Simulation summary

vdW-DF-cx predicts that CaPb3 in Pm-3m has a V/N of 29.5 Å³/atom. Experiment gives CaPb3 (Pm-3m) a volume of 29.25 Å³/atom (diffraction).